Simulation summary

| formula | space group | case | measured | theory | remark | result |
|---|---|---|---|---|---|---|
| LuScTa$_2$O$_8$ | P2 | +0.75% biaxial strain in the (100) plane | - | DFT (PBEsol) | - | calculated smallest valence-to-conduction band gap at the same k-point 4.037 eV |
| MgPt$_5$P | P4/mmm | - | - | MS-B86bl | - | atomic volume 15.0 Å3/atom |
| Cd$_4$HgSe$_2$Te$_3$ | R3m | at 4 GPa | - | PET-OMAD-S (machine-learned potential) | - | atomic volume 29.5 Å3/atom |
| PbZn$_2$S$_3$ | P3m1 | - | - | MS0 | - | formation energy per atom -0.59 eV atom⁻¹ |
| CSe2 | P42/mnm | +0.75% shear strain between [110] and [001] | - | HSE06+D3 | - | nearest-neighbor distance averaged over all atoms 1.686 Å; distance from carbon to the closest atom in its first coordination shell 1.686 Å; maximum distance from C to its first-shell neighbors 1.686 Å |
| ZrTiSe6 | P-1 | - | - | DFT (r2SCAN) | doubtful: it includes the strain energy of another functional's geometry | formation energy per atom -1.08 eV atom⁻¹ |
| Fe$_3$Co$_4$Si | P4/mmm | - | - | TM | - | net magnetization 1.79 Bohr magnetons per atom |
| BaNdV2O5 | P4/mmm | - | - | PBEsol+SOC | - | net magnetization 0.39 Bohr magnetons per atom |
| TlSrF$_3$ | Pm-3m | - | - | hybrid DFT (HSE06) | - | calculated smallest valence-to-conduction band gap at the same k-point 5.892 eV; median optical transition energy 9.698 eV |
| AlGa3TeSeS2 | P1 | P1 order with 0% unlike pairs | - | MACE-MPA-0+D3(BJ) (machine-learned potential) | - | total-energy difference E − E(ordered Cm) 30.81 meV per atom |
| Ag$_2$HgGeSe$_4$ | Pmn2$_1$ | +2% biaxial strain in the (001) plane | - | DFT (r2SCAN) | - | atomic volume 27.2 Å3/atom |
| SrAu$_2$ | P6/mmm | - | SrAu2 (Imma): volume = 24.15 Å³/atom (diffraction) | DFT (r2SCAN) | - | atomic volume 25.5 Å3/atom |
| Sc$_5$MnPd$_4$ | P4/mmm | spins ferromagnetic | - | DFT (LDA) | - | atomic volume 16.3 Å3/atom |
| Fe$_8$GaN$_4$ | I4/m | - | - | MACE-MPA-0 (machine-learned potential) | - | formation energy per atom -0.03 eV atom⁻¹ |
| Sc$_4$RhCu$_3$ | P4/mmm | - | - | DFT (r2SCAN) | - | crystallographic density D$_x$ 5.827 g/cc; nearest-neighbor distance averaged over all atoms 2.793 Å; lattice constant a 3.231 Å; length of lattice vector c 12.92 Å; average distance from the Rh site to its 8 nearest neighbors 2.789 Å |
| Hf$_2$AlO$_5$ | Cmcm | - | - | DFT (LDA) | - | average DOS within approximately ±0.4 eV of the Fermi level 0.194 states/eV per atom |
| Ta$_7$Ir | Im-3m | - | - | optB86b-vdW | - | B$_0$ 223 GPa |
| YSc2Al2N5 | C2/m | +1% biaxial strain in the (001) plane | - | DFT (PBEsol) | - | atomic volume 10.9 Å3/atom |
| Pd3Mn7 | C2/m | on the lattice of Pd3Ni7 | - | DFT (PBEsol) | doubtful | nearest-neighbor distance averaged over all atoms 2.496 Å; average distance from the Mn site to its 12 nearest neighbors 2.549 Å |
| Y$_3$CoC$_4$ | C2/m | - | - | optB86b-vdW | - | average DOS within approximately ±0.2 eV of the Fermi level 0.285 states/eV per atom |
| Ni$_3$O$_4$ | Cmmm | -1.5% biaxial strain in the (001) plane | - | PET-OMAD-S (machine-learned potential) | - | atomic volume 9.1 Å3/atom |
| SiGe$_2$ | C222$_1$ | - | - | DFT (r2SCAN) | - | B$_0$ 71 GPa |
| BaLuP$_2$O$_8$ | P-3m1 | - | - | DFT (PBEsol) | - | atomic volume 15.5 Å3/atom |
| c-boron monophosphide | - | - | - | GFN1-xTB (tight binding) | - | directional harmonic mean hole mass ⟨1/m$_h$*⟩⁻¹ 0.236 m_0 |
| Cs$_2$InCrBr$_6$ | Fm-3m | - | - | hybrid DFT (HSE06) | not the ground state | lattice constant a 11.30 Å; crystallographic density D$_x$ 4.193 g/cc; nearest-neighbor distance averaged over all atoms 2.886 Å |
| Ta$_2$RhAuCo$_2$Cd$_2$ | P-4m2 | +3% biaxial strain in the (110) plane | - | PET-OMat-S (machine-learned potential) | - | atomic volume 16.5 Å3/atom |
| Ti$_5$Ru$_3$Ga$_2$ | P3m1 | - | - | DFT (r2SCAN) | - | atomic volume 15.6 Å3/atom |
| BaRh3Cu2 | P6/mmm | - | - | MACE-MPA-0 (machine-learned potential) | without LO-TO splitting | highest-frequency Γ mode without LO–TO splitting 199 cm-1 |
| Ga$_3$AlPSb$_3$ | R3m | +1% biaxial strain in the (0001) plane | - | PET-OMAD-S (machine-learned potential) | - | energy relative to the unstrained structure 1.872 meV per atom; avg. in-plane stress (+ = tension) 1.104 GPa |
| chromium gallium carbide MAX phase | - | - | - | PBEsol+DMFT | - | largest local d moment surviving at long times in the paramagnet 0.371 Bohr magnetons; highest instantaneous on-site magnetic moment of the d electrons 1.947 Bohr magnetons; quasiparticle mass enhancement 1/Z 1.350 |
| Ni$_3$PtAg$_5$ | Imm2 | spins alternating (100) planes | - | DFT (PBEsol) | doubtful: a label or description may not fit the structure that was computed | average DOS within approximately ±0.4 eV of the Fermi level 1.052 states/eV per atom; maximum atom-resolved spin moment 0.395 Bohr magnetons; E − E(FM start) 3.50 meV per Ni atom |
| In$_5$GaP$_3$Sb$_3$ | Pmm2 | - | - | SevenNet-l3i5 (machine-learned potential) | - | lowest zone-center optical phonon frequency (negative if imaginary) 32.11 cm-1 |